DFT results

Task: estimate the PBE result for Mn_Si (next to 3 Ge and 1 Si) in ordered Sn₀.₁₂₅Si₀.₃₇₅Ge₀.₅ in P3m1 (1 of 12 replaced).
Answer: lattice constant a 4.066 Å, lattice constant c 13.37 Å, mean distance from the doped site to its 4 nearest neighbours 2.435 Å and change in volume per atom 0.255 %

Task: estimate the optB86b-vdW result for a sheet of Hf2TiSe6 in R-3 (2 layers) (remark: doubtful).
Answer: density of states within about 0.2 eV of the Fermi level 0.109 states/eV per atom

Task: estimate the PBEsol+D3(BJ) result for β-gallia(100) surface in C2/m (17.9 Å slab).
Answer: electron affinity 4.89 eV
When it is measured, the electron affinity is 4 eV (single crystal, (100) face, photoemission spectroscopy).

Task: estimate the PBE+D3 result for As_Te (site 1 of 4) in ordered In₀.₂₅Ga₀.₇₅Te in P3m1 (6.25% As doping) (remark: doubtful: the moment doesn't fit the electron count, so bands are partly filled on this k-mesh).
Answer: net spin moment of the cell 0.535 μB and largest spin moment on one atom 0.064 μB

Q: What does r2SCAN+D3(BJ)-ATM give for the (112̄0) face of boron monophosphide (BP) in R3̄m (6.4 Å slab)?
A: The surface energy is 2.25 J/m².

Task: estimate the WC result for Cu₃Sn(0001) surface in P6₃/mmc (6.5 Å slab) (remark: doubtful: it includes the strain energy of another functional's geometry).
Answer: surface energy 1.44 J/m²

Q: What does LDA give for a 2D form of CdI2-type ferrous bromide (4-layer)?
A: The density of states within about 0.2 eV of the Fermi level is 1.180 states/eV per atom, the spin polarisation near the Fermi level is -100 % and the largest spin moment on one atom is 3.439 μB.

Task: estimate the HSE06@PBE result for S₂SeTeZn₄ in Pm.
Answer: calculated widest gap near the Fermi level 1.684 eV and calculated gap between filled and empty levels 1.684 eV

Task: estimate the PBE result for P_Se (next to 2 Mo and 1 W) in a sheet of MoS₄Se₂W₂ (1 of 6 replaced) (remark: doubtful: it includes the strain energy of another functional's geometry).
Answer: substitution energy 1.32 eV

Q: What does PBEsol give for IrRu₂(0001) surface in P3̄m1 (6.6 Å slab)?
A: The density of states within about 0.2 eV of the Fermi level is 0.997 states/eV per atom.

Task: estimate the PBE+D3(BJ) result for Br_Se (site 2 of 2) in γ-gallium(II) selenide (7.14% Br-doped, under -1.5% (0001) epitaxial strain) (remark: doubtful).
Answer: net spin moment of the cell 0.271 μB and largest spin moment on one atom 0.007 μB

Q: What does PBEsol give for ordered Ta₀.₅Nb₀.₅N(010) surface in Imm2 (8.6 Å slab)?
A: The work function is 4.79 eV.

Q: What does revPBE give for As_Ge in ordered Sn₀.₅Ge₀.₅ in F4̄3m (6.25% As doping)?
A: The density of states within about 0.4 eV of the Fermi level is 0.131 states/eV per atom.

Q: What does PET-MAD-S 1.6 (machine-learned potential) give for Sb substituting for Sn in rock-salt SnSe in Fm-3m (1 in 16)?
A: The substitution energy is 0.57 eV.

Q: What does PBE give for a neutral Zr-on-Ru antisite in B2 ZrRu in Pm-3m (32-atom cell, Zr-rich)?
A: The formation energy is 1.06 eV.

Q: What does PBEsol give for the (11-20) surface of PbSnTe2 in R-3m (4.5 Å film)?
A: The electron affinity is 3.73 eV.